Simulation summary

Q: What does r2SCAN+D3(BJ) give for a (11-20)-oriented surface of rhombohedral Ca2N [R-3m] (8.9 Å thick film)?
A: The work function is 2.27 eV.
Measurements on Ca2N (R-3m) find a work function of 3.5 eV (photoemission).

Q: What does SCAN give for a (001)-oriented surface of pyrite PtP2 (8.5 Å thick film) (remark: doubtful: it includes the strain energy of another functional's geometry)?
A: The surface energy is 1.77 J/m2.

Task: estimate the PW91 result for Ni replacing Cu (NiCu) in tetragonal NaCuO [I4/mmm] (substitution level 1/12).
Answer: largest spin moment on one atom 0.761 μB

Task: estimate the PBEsol result for a (11-20)-oriented surface of rhombohedral ordered In0.4Ga0.4Al0.2P [R3m] (4.0 Å thick film).
Answer: electron affinity 3.76 eV

Q: What does HSE06@PBE give for a (110)-oriented surface of orthorhombic Cd2ZnTe3 [Cmc21] (8.8 Å thick film)?
A: The electron affinity is 3.34 eV.

Q: What does PET-OMat-S (machine-learned potential) give for a (001)-oriented surface of monoclinic SnSi2O6 [C2/c] (5.1 Å thick film)?
A: The surface energy is 1.47 J/m2.

Q: What does AM05 give for orthorhombic Ag12Sn3Sb [Pmm2] (remark: doubtful: it includes the strain energy of another functional's geometry)?
A: The formation energy is -0.03 eV/atom.

Task: estimate the LDA result for Bi replacing Mo (BiMo) (next to 6 Se) in trigonal ordered W0.5Mo0.5Se1.75Te0.25 [P3m1] (substitution level 1/6) (remark: doubtful).
Answer: net spin moment of the cell 0.000 μB and largest spin moment on one atom 0.000 μB

Q: What does PBEsol give for a (11-20)-oriented surface of rhombohedral InAlO3 [R3c] (5.2 Å thick film)?
A: The ionization potential is 6.46 eV.

Task: estimate the revPBE result for a (11-20)-oriented surface of rhombohedral ordered AlP0.5As0.5 [R3m] (7.9 Å thick film) (remark: doubtful: it includes the strain energy of another functional's geometry).
Answer: surface energy 0.68 J/m2

Q: What does r²SCAN give for tetragonal CaCu2O2 [I41/amd]?
A: The electron effective mass is 0.26 m_e.

Task: estimate the PBE result for C substituting for N in Hf3N2O3 [Cmcm] (25% C).
Answer: calculated gap between filled and empty levels 0.000 eV